Simulation summary

We ran DFT-r2SCAN on the (001) surface of ErSF (space group P4/nmm) and found that its E_surf is 0.5 J/m^2.

We ran DFT-r2SCAN on a Ce3GeTe2(10-1) slab (space group C2/m) and found that its work function φ is 3.0 eV.

We ran the study of a defect (r²SCAN, along one configuration coordinate) on the point defect Ag_Zn in Zn4V2O9 (space group P2_1) and found that its full width at half maximum of the defect emission at 300 K is 0.57 eV and its HR factor of the defect is 11.9.

When the (010) surface of Cs10TaAsS8Cl4 (space group Imm2) is calculated with DFT-r2SCAN, the E_surf is 0.2 J/m^2.

We ran DFT-r2SCAN on a K3TiS3(110) slab (space group C2/m) and found that its E_surf is 0.3 J/m^2.

We ran RPBE on a PtTl(10-10) slab (space group P6_3/mmc) and found that its E_surf is 0.4 J/m^2.

We ran DFT-r2SCAN on Y4Zn3In (space group R-3m) and found that its magnetic moment per atom is 0.0 μB per atom.

We ran r²SCAN+rVV10 on BiSb3F20 (space group C2) and found that its magnetic moment per atom is 0.0 μB per atom.

When an Al10Ge2O19(021) slab (space group Cmc2_1) is calculated with DFT-r2SCAN (remark: may be polar), the E_surf is 1.5 J/m^2.

When GeSiTe3 (space group P2_1/c) (carriers: holes) is calculated with HSE06 with spin-orbit coupling where it matters, at 300 K, the hole density-of-states effective mass (HSE06) is 3.34 m_e.

We ran HSE06, as a correction to r²SCAN+rVV10 on a Cs2NaAlP2(100) slab (space group Ibam) (remark: a learned potential puts a cut that couldn't be used 0.11 J/m² lower) and found that its HSE06 ionization potential is 2.48 eV and its EA (HSE06) is 0.22 eV.

When Na4ThMo4O16 (space group I4_1/a) is calculated with DFT-r2SCAN, the incompressibility is 45 GPa.

We ran HSE06, of the electrons alone, at long wavelengths on orthorhombic PrScO3 and found that its birefringence is 0.047 and its refraction index is 2.065. As measured, PrScO3 (Pnma) has a refractive index of 2.2 (film, ellipsometry at 400 nm).

We ran DFT-HSE06 on Y2Ti3O9 (space group Pnma) and found that its average volume per atom is 12 A^3/atom.

When the (21-31) surface of BaGe3O4 (space group P-62c) is calculated with DFT-r2SCAN, the E_surf is 0.6 J/m^2.

We ran DFT-r2SCAN on Mn2GaB2 (space group Cmmm) and found that its average volume per atom is 10 A^3/atom.

When LaV3O9 (space group C2221) is calculated with DFT-r2SCAN, the ΔHf is -2.8 eV atom⁻¹.

When YTaN2 (space group Pnma) is calculated with DFT-r2SCAN, the ΔE for the lowest-energy site swap of two unlike atoms is 3.08 eV.

When Na6Cd7S10 (space group Cm) is calculated with r²SCAN+rVV10, the average volume per atom is 23 A^3/atom.

We ran the study of a defect (r²SCAN, against HSE06's band edges) on the point defect As_Se in Cu2InAlSeS3 (space group P1) and found that its formation energy of the defect with the Fermi level at mid-gap, under growth conditions that favour it is 0.78 eV and its ΔHf of the defect at EF = E_VBM + Eg/2 on its energetically preferred site, in its most favorable growth limit is 0.78 eV.

When a ThSnSe(111) slab (space group P4/nmm) is calculated with r²SCAN+rVV10, the work function φ is 3.3 eV.

When a NbW8(2-1-13) slab (space group R-3) is calculated with DFT-r2SCAN, the work function φ is 4.8 eV.

When SrPr4Sn15 (space group P4/mmm) is calculated with DFT-r2SCAN, the density ρ is 7.35 g/cc, the energy above the lowest-energy combination of other phases is 46 meV atom⁻¹ and the DOS at EF is 0.53 per eV per atom.

When YScO2 (space group R-3m) is calculated with r²SCAN+rVV10, the incompressibility is 126 GPa.

We ran GW (G0W0 from r²SCAN) on AgAlSeS (space group Cc) (start: r²SCAN) and found that its computed energy gap is 3.0 eV.

When W on Bi's site in BiSbTe3 (space group P2/m) is calculated with the study of a defect in HSE06 (with r²SCAN+rVV10's lattice and size correction), the depth of the defect donor level from the conduction band edge (HSE06 hybrid functional) is 0.59 eV and the distance of the deepest charge transition level from the closer band edge, calculated with HSE06 is 0.06 eV.

We ran DFT-r2SCAN on interstitial F in Zr3NbC4 (space group R-3m) and found that its change in total cell magnetisation on addition of one fluorine atom is 0.00 μB.

When PdIn7As8S32 (space group C2) is calculated with r²SCAN+rVV10 (remark: the magnetic order is undecided), the largest site-resolved magnetic moment is 0.33 μB, the magnetic polarization J is 0.01 T and the energy gain of the FM state over the most stable alternative spin configuration is 0.0 meV per magnetic atom.

When TbNi2Sb2 (space group P4/nmm) is calculated with DFT-r2SCAN, the average volume per atom is 19 A^3/atom.

When Cd4ZnTe5 (space group R3m) is calculated with r²SCAN+rVV10, the density ρ is 5.75 g/cc, the energy above the lowest-energy combination of other phases is 13 meV atom⁻¹ and the atomisation energy per atom is 2.44 eV atom⁻¹.

When a beta-NaFeO2-type LiGaSe2(100) slab is calculated with r²SCAN+rVV10, the E_surf is 0.5 J/m^2.

We ran G0W0 from r²SCAN on Pb2P2Se6 (space group P21/c) (start: r²SCAN) and found that its smallest vertical quasi-particle gap at the G₀W₀ level with an r²SCAN reference is 2.66 eV and its offset of the smallest direct gap above the band gap in G0W0 starting from r2SCAN is 0.11 eV.